| Compound | Symmetry | Functional | Remark | Pugh ratio (K/G) | Longitudinal speed of sound [km s⁻¹] | Shear-wave speed c_s [km s⁻¹] | Average speed of sound [km s⁻¹] | θ_Debye [K] | Minimum lattice thermal conductivity κ_min [W/(m·K)] | observed |
|---|---|---|---|---|---|---|---|---|---|---|
| SrAgNiF₆ | P2₁/c, #14 | r2SCAN+U | - | 3.24 | 4.44 | 2.08 | 2.34 | 290 | 0.83 | - |
| CaBiGa₂O₆ | R3, #146 | r2SCAN | - | 2.14 | 5.85 | 3.14 | 3.51 | 462 | 1.3 | - |
| ZrRh₃Ge₂ | P6₃/mmc, #194 | r2SCAN | metallic, and in good metals electrons carry most of the heat | 2.65 | 5.54 | 2.78 | 3.11 | 374 | 1.0 | - |
| Ag₄Al₇ | P1, #1 | r2SCAN | metallic, and in good metals electrons carry most of the heat | 3.07 | 4.95 | 2.36 | 2.66 | 311 | 0.83 | - |
| Zr3IrCu2 | Cmmm | r2SCAN | metallic, and in good metals electrons carry most of the heat | 3.58 | 4.56 | 2.06 | 2.32 | 266 | 0.72 | - |
| La2WN3 | Immm | r2SCAN | metallic, and in good metals electrons carry most of the heat | 1.90 | 5.52 | 3.07 | 3.42 | 405 | 1.0 | - |
| K₂HAsO₄·6H₂O | Cc, #9 | r2SCAN | - | 2.84 | 4.25 | 2.08 | 2.34 | 319 | 0.98 | - |
| PrCuAl3 | I4mm | r2SCAN | metallic, and in good metals electrons carry most of the heat | 1.52 | 5.82 | 3.45 | 3.82 | 425 | 0.99 | - |
| FeAlTeO6 | P-31c | r2SCAN+U | - | 1.77 | 7.81 | 4.43 | 4.93 | 676 | 2.0 | - |
| BaSr₁₁Al₄O₁₆F₄ | P422, #89 | r2SCAN | - | 1.63 | 6.05 | 3.52 | 3.90 | 478 | 1.2 | - |
| MgCu4 | I4/m | r2SCAN | metallic, and in good metals electrons carry most of the heat | 2.79 | 4.90 | 2.41 | 2.71 | 346 | 1.0 | - |
| fibrous red P | P1̄, #2 | r2SCAN+rVV10 | - | 1.60 | 4.08 | 2.38 | 2.64 | 280 | 0.62 | P (red): Debye temperature 800 K (298 K) |
| Ta2O5 | C2/m | r2SCAN | - | 2.63 | 4.15 | 2.09 | 2.34 | 268 | 0.69 | Ta2O5 (phase not stated): longitudinal speed of sound 4.8 km/s (textured polycrystalline sputtered film), transverse speed of sound 2.6 km/s (textured sputtered film, surface acoustic waves) |
| CaMgZnF₆ | P3̄1c, #163 | r2SCAN | - | 2.33 | 6.07 | 3.17 | 3.55 | 453 | 1.3 | - |
| EuAgSb | P63/mmc | r2SCAN+rVV10 | metallic, and in good metals electrons carry most of the heat | 1.59 | 3.46 | 2.02 | 2.24 | 224 | 0.47 | longitudinal speed of sound 3.43 km/s (hexagonal, Ag site fully occupied, ceramic, ultrasonic pulse receiver), transverse speed of sound 2 km/s (hexagonal, Ag site fully occupied, ceramic, ultrasonic pulse receiver), Debye temperature 218 K (hexagonal, Ag site fully occupied, ceramic, from elastic constants, ultrasonic sound velocities) |
| Mg₂TaNi₃Sb₃ | Cc, #9 | r2SCAN | - | 1.56 | 5.13 | 3.02 | 3.35 | 380 | 0.90 | - |